{"compound": "trigonal Sc₂Ge₂Te₅", "space_group": "#164", "system": "-0.8% biaxial strain in the (10-10) plane", "method": "rev-vdW-DF2", "E(ε) − E(0) [meV/atom]": 0.926, "mean biaxial stress (tension positive) [GPa]": -0.625}
{"compound": "monoclinic Nb₃W", "space_group": "#10", "method": "PBE+SOC", "density of electronic states g(E) within roughly 0.2 eV on either side of the Fermi level [states/eV per atom]": 1.046, "mean Fermi speed [10⁵ m/s]": 4.714}
{"compound": "orthorhombic PbSi₂CGe₂", "space_group": "#44", "method": "PET-OMat-S (machine-learned potential)", "remark": "doubtful: it relaxed to a cell whose proportions differ from the given one's by over 8%", "volume [Å³ per atom]": 21.5}
{"compound": "baddeleyite-type TiO₂", "space_group": "#14", "method": "DFT-PBE", "crystallographic density Dx [g/cm^3]": 4.437, "avg. NN distance rNN [Å]": 1.910, "cell parameter a [Å]": 4.854, "b-axis length [Å]": 4.906, "unit-cell parameter c [Å]": 5.101, "conventional-cell β [degrees]": 100.2, "expt.": "density 4.72 g/cm³ (akaogiite)"}
{"compound": "tetragonal Cu₈O₃S", "space_group": "#111", "system": "+2% uniaxial strain along [110], other dimensions held", "method": "DFT-PBEsol", "CBM effective mass [m_e]": 0.48}
{"compound": "ZrSn3S4Se4", "space_group": "P3m1", "system": "+2.4% biaxial strain in the (0001) plane", "method": "PBE+D3(BJ)", "computed smallest direct gap [eV]": 0.751}
{"compound": "trigonal Bi₂HgSrBa", "space_group": "#156", "method": "DFT (LDA)", "remark": "doubtful: it includes the strain energy of another functional's geometry", "ΔHf [eV atom⁻¹]": -0.82}
{"compound": "rhombohedral ordered Cd₀.₂Zn₀.₈O", "space_group": "#160", "method": "DFT-PBE", "ΔHf [eV atom⁻¹]": -1.34}
{"compound": "monoclinic VTaO₅", "space_group": "#11", "system": "+2.25% shear strain between [100] and [010]", "method": "PET-OMAD-S (machine-learned potential)", "E(ε) − E(0) [meV/atom]": 0.184, "tangential stress [GPa]": 0.917}
{"compound": "rhombohedral Mn₄Cr₈Ge₃Si", "space_group": "#166", "method": "DFT-PBE", "total magnetic moment per atom [Bohr magnetons per atom]": 0.24}
{"compound": "orthorhombic Si₂CO₆", "space_group": "#21", "method": "MACE-MPA-0 (machine-learned potential)", "ΔHf [eV atom⁻¹]": -2.22}
{"compound": "rhombohedral ordered Zr₀.₅Ti₀.₅N", "space_group": "#166", "system": "-0.8% biaxial strain in the (0001) plane", "method": "DFT-PBE", "cell parameter a [Å]": 3.111, "unit-cell parameter c [Å]": 30.85, "crystallographic density Dx [g/cm^3]": 6.436, "avg. NN distance rNN [Å]": 2.196, "minimum distance from Zr to its nearest neighbors [Å]": 2.262, "d_max from Zr to its first coordination shell [Å]": 2.264}
{"compound": "monoclinic Sn₂InCu₃Ag₂", "space_group": "#6", "method": "DFT-r2SCAN", "volume [Å³ per atom]": 18.0}
{"compound": "tetragonal Ti₂Sr₂Sb₂OF₂", "space_group": "#139", "system": "+0.5% biaxial strain in the (001) plane", "method": "DFT-PBE", "relative change in the (001) interplanar spacing [%]": -0.538}
{"compound": "monoclinic ZnFeSSe", "space_group": "#8", "system": "+1.6% biaxial strain in the (001) plane", "method": "DFT-PBE", "total magnetic moment per atom [Bohr magnetons per atom]": 0.00}
{"compound": "ordered In₀.₇₅Ga₀.₂₅Se", "system": "atomically thin sheet, +2% biaxial strain in its plane", "method": "HSE06@PBE", "remark": "doubtful", "ionization energy [eV]": 6.25}
{"compound": "SnSiO4", "space_group": "P2", "system": "+1.6% biaxial strain in the (100) plane", "method": "MACE-MPA-0 (machine-learned potential)", "volume [Å³ per atom]": 15.1}
{"compound": "orthorhombic Sr2Si", "space_group": "Pnma", "system": "+1.5% biaxial strain in the (010) plane", "method": "DFT-PBE", "E(ε) − E(0) [meV/atom]": 1.909, "mean biaxial stress (tension positive) [GPa]": 0.760}
{"compound": "MgO", "method": "r2SCAN+D3(BJ)-ATM", "volume [Å³ per atom]": 9.2, "expt.": "volume 9.28 Å³/atom (77 K, diffraction)"}
{"compound": "trigonal ordered W₀.₅Mo₀.₅N", "space_group": "#156", "system": "+0.5% uniaxial strain along [11-20]", "method": "DFT-PBE", "strain averaged over the two transverse directions [%]": -0.153}
{"compound": "CsCl-type CdAu", "method": "DFT-PBE", "density of electronic states g(E) within roughly 0.2 eV on either side of the Fermi level [states/eV per atom]": 0.252, "mean Fermi speed [10⁵ m/s]": 15.08, "C11 [GPa]": 91.74, "C12 [GPa]": 92.27, "C44 [GPa]": 39.11, "expt.": "C11 90.3 GPa (bcc, ordered, single crystal), C12 82.9 GPa (bcc, single crystal, ordered), C44 43.9 GPa (bcc, ordered, single crystal)"}
{"compound": "orthorhombic In₂O₃", "space_group": "#61", "system": "+1.5% biaxial strain in the (001) plane", "method": "PET-MAD-S 1.6 (machine-learned potential)", "E(ε) − E(0) [meV/atom]": 4.438, "mean biaxial stress (tension positive) [GPa]": 3.735}
{"compound": "trigonal ordered Cd₀.₅Zn₀.₅Te", "space_group": "#156", "system": "+1.5% biaxial strain in the (0001) plane", "method": "WC", "computed smallest direct gap [eV]": 0.494}
{"compound": "B1 HfN", "method": "DFT-PBE", "remark": "without LO-TO splitting", "highest optical phonon frequency at Γ [1/cm]": 487}
{"compound": "cubic GaScO₃", "space_group": "#221", "method": "revPBE", "minimum optical phonon frequency ω_min at the Γ point (imaginary modes negative) [1/cm]": -214.4}
{"compound": "monoclinic ZnNi₂La₂B₂", "space_group": "#15", "method": "DFT-PBE", "maximum spin magnetic moment on a single atom [μB]": 0.000}
{"compound": "ordered InSe₀.₅S₀.₅", "system": "atomically thin sheet", "method": "DFT-PBEsol", "remark": "doubtful", "electron affinity (EA) [eV]": 4.54}
{"compound": "orthorhombic Ga₂NiGd", "space_group": "#65", "method": "WC", "total magnetic moment per atom [Bohr magnetons per atom]": 1.78}
{"compound": "FeSi-type RuSi", "space_group": "#198", "method": "GLLB-SC", "computed smallest direct gap [eV]": 0.416, "expt.": "band gap 0.31 eV (activated resistivity)"}
{"compound": "MnFeCo", "space_group": "I4mm", "method": "DFT-PBE", "remark": "doubtful", "ΔHf [eV atom⁻¹]": 0.06}
{"compound": "monoclinic Si₂CGe", "space_group": "#8", "method": "DFT-PBEsol", "density of electronic states g(E) within roughly 0.4 eV on either side of the Fermi level [states/eV per atom]": 0.188}
{"compound": "triclinic Al₂Ga₂ScN₅", "space_group": "#2", "method": "DFT-PBE", "CBM effective mass [m_e]": 0.50}